ordered Sr0.5Ca0.5HfO3 (P4/mmm, no. 123) by PW91 => volume 14 Å³/atom
Sb2Te3, sheet by r2SCAN+D4 => electron affinity 4.2 eV
PtSb (P63/mmc, no. 194), with the lattice vectors of PtBi by DFT-PBE (remark: without LO-TO splitting) => top optical phonon 154 cm-1
ordered PbS0.5Se0.5 (R-3m, no. 166), ε_[1-100] = -1%, uniaxial by PET-MAD-S 1.6 (machine-learned potential) (remark: without LO-TO splitting) => top optical phonon 189 cm-1
NiCoRuSi6 (I4mm, no. 107), under 6 GPa by WC => density of states within about 0.2 eV of the Fermi level 0.343 states/eV per atom
MnS (R-3m) by DFT-PBEsol => volume 16 Å³/atom; vs measured: MnS (F-43m): volume 21.95 Å³/atom (diffraction)
ordered InSb0.2As0.8 (I-4m2, no. 119) by TPSS => computed band gap 0.0 eV
PtSn4 (Ccce) by DFT-PBEsol => energy of formation -0.3 eV/atom
ordered In0.5Ga0.25Al0.25N (Cm, no. 8), ε_[100] = -0.75%, uniaxial by GFN1-xTB (tight binding) => volume 15 Å³/atom
Sn6C5Ge (Cm) by PET-OMat-S (machine-learned potential) => energy of formation 0.8 eV/atom
AlNiCo (Cm, no. 8), ε_biax = -1% in the (001) plane by PET-OMat-S (machine-learned potential) => energy relative to the unstrained cell 1.867 meV/atom, mean in-plane stress, positive in tension -2.646 GPa
NbBaS3 (P63/mmc, no. 194) by DFT (LDA) => density of states within about 0.2 eV of the Fermi level 0.322 states/eV per atom
NbPbS2 (P63/mmc) by DFT-PBE => volume 23 Å³/atom
Mo3Si (Fm-3m, no. 225) by DFT-PBE => volume 15 Å³/atom; vs measured: Mo3Si (Pm-3n): volume 14.64 Å³/atom (diffraction)
pyrochlore Lu2Zr2O7 (Fd-3m) by DFT-PBEsol (remark: doubtful) => hole mass (harmonic mean over directions) 1.171 m_e
MoZrO5 (Pm, no. 6) by DFT-PBEsol => energy of formation -2.6 eV/atom
VTiBa2O6 (P4/mmm, no. 123) by DFT-r2SCAN => net moment 0.1 μB/atom
ZrTiSi2 (Pmc21), +2.4% biaxial strain in the (001) plane by DFT-PBEsol => longest distance from Si to its first shell of neighbours 2.855 Å, strain normal to the (001) plane -1.946 %
ReV3S6Se2 (P3m1, no. 156), with the lattice vectors of Mo3ReS6Se2 by vdW-DF => density of states within about 0.4 eV of the Fermi level 0.534 states/eV per atom, spin polarisation near the Fermi level -16.88 %, largest spin moment on one atom 0.868 μB
NbTa2VC4 (Pmm2, no. 25), ε_[100] = -0.75%, uniaxial by DFT (LDA) => energy relative to the unstrained cell 0.971 meV/atom, uniaxial stress, positive in tension -3.781 GPa
Al2Li (Fm-3m, no. 225) by MS2 => density of states within about 0.2 eV of the Fermi level 0.355 states/eV per atom, mean Fermi velocity 11.35 10⁵ m/s
GaH2F (P4/mmm, no. 123) by DFT-PBE (remark: doubtful) => volume 12 Å³/atom
AlTaAs (C2, no. 5) by DFT-PBEsol => density 9.801 g/cm³, mean distance to the nearest neighbour 2.626 Å, lattice constant a 4.915 Å, lattice constant b 8.581 Å, lattice constant c 6.820 Å, β of the conventional cell 91.31 °
Cu2Ni (Fm-3m, no. 225) by DFT-r2SCAN => volume 13 Å³/atom
Hf2GeO6 (Immm) by DFT-PBE => volume 10 Å³/atom
TaVSe2Te2 (P-6m2), on the lattice of TaNbSe2Te2 by PBE+D3(BJ) => net moment 0.2 μB/atom
BiSc2LaO6 (R3, no. 146) by MACE-MPA-0+D3(BJ) (machine-learned potential) => lowest optical phonon at the zone centre (negative if imaginary) 93.28 cm⁻¹
Ta2W3CN4 (I4/mmm), on the lattice of Ta2Nb3CN4 by DFT-PBEsol => mean distance to the nearest neighbour 2.157 Å, mean distance from the W site to its 6 nearest neighbours 2.191 Å
AlGaNAs (P3m1, no. 156), ε_[0001] = +1.5%, uniaxial by DFT-r2SCAN => density of states within about 0.2 eV of the Fermi level 0.099 states/eV per atom
Hg4SSe3 (Pm) by DFT-PBEsol => density 7.906 g/cm³, mean distance to the nearest neighbour 2.604 Å, lattice constant a 7.030 Å, lattice constant b 4.297 Å, lattice constant c 7.449 Å, β of the conventional cell 90.03 °
ZrS2, two-dimensional structure by DFT-PBEsol => lowest optical phonon at the zone centre (negative if imaginary) 159.5 cm⁻¹
B4AlSbAs4 (Cm, no. 8) by DFT-PBE => volume 17 Å³/atom